Calculated properties

compound; space group; theory; cell volume per atom [A^3/atom]; observed
HfSnS4; Cmmm; MACE-MPA-0 (machine-learned potential); 23.0; -
AgIn2Sn; R3m; DFT-PBEsol; 24.8; -
Ga2O3; #60; PET-MAD-S 1.6+D3(BJ) (machine-learned potential); 9.3; Ga2O3 (C2/m): volume 10.44 Å³/atom (273 K, diffraction)
WTaC2; #166; MACE-MPA-0 (machine-learned potential); 10.8; -